In2Te3 (Imm2) by HSEsol -> volume 35.2 Å³/atom; vs expt.: In2Te3 (F-43m): volume 35.18 Å³/atom (diffraction)
Li₂NiMoO₄ (P1̄) by r²SCAN+U -> volume 9.4 Å³/atom
CrWO₃ (R3̄) by r²SCAN+U -> volume 10.8 Å³/atom
FrFeF₃ (Ama2) by r²SCAN+U -> volume 17.4 Å³/atom
HgSiO₂ (P6/mmm) by r2SCAN meta-GGA -> volume 19.2 Å³/atom
InIrS₃ (Fddd), no spin by r2SCAN meta-GGA -> volume 20.2 Å³/atom
Ge₄P₃H₇ (P1) by r2SCAN meta-GGA -> volume 16.1 Å³/atom
SnVO₃ (P4mm) by r²SCAN+rVV10 -> volume 13.2 Å³/atom
Y₄Fe₄Co₁₂B₃C (P6̄m2) by r2SCAN meta-GGA -> volume 12.5 Å³/atom
fcc Hg by r2SCAN meta-GGA -> volume 27.5 Å³/atom; vs expt.: Hg (P21/c): volume 45.13 Å³/atom (diffraction)
RhTe (P-3m1) by r²SCAN+D4 -> volume 24.6 Å³/atom; vs expt.: RhTe (P63/mmc): volume 19.51 Å³/atom (diffraction)
LaAgBi₂ (P4/nmm) by r2SCAN meta-GGA -> volume 28.7 Å³/atom
Ni2H (P4/nmm) by r2SCAN meta-GGA -> volume 7.7 Å³/atom
LuNi₄Cu (P6̄m2) by DFT (PBE) -> volume 13.6 Å³/atom
Hf₂Ir₂Bi (P4/mbm) by DFT (PBE) -> volume 19.9 Å³/atom
MoI₃ (P6₃/mcm) by r²SCAN+U -> volume 41.1 Å³/atom
Li4GeO3(O2) (P21) by r2SCAN meta-GGA -> volume 10.2 Å³/atom
FrAuO₂ (Cmcm) by r²SCANh -> volume 25.8 Å³/atom
KAs₂Te (Pnma) by r²SCAN+rVV10 -> volume 32.8 Å³/atom
W₅MoC₆ (P6̄2m) by r2SCAN meta-GGA -> volume 10.4 Å³/atom
ZrNi₂Si₂ (I4/mmm) by r²SCAN+rVV10 -> volume 13.5 Å³/atom; vs expt.: volume 13.61 Å³/atom (diffraction)
Cs₂RbIrCl₆ (Cmmm) by r²SCAN+rVV10 -> volume 32.0 Å³/atom
Ge3B4O12 (R3) by DFT (PBE) -> volume 29.7 Å³/atom
LuY₂Fe₃Al₃ (R3̄m) by r2SCAN meta-GGA -> volume 18.1 Å³/atom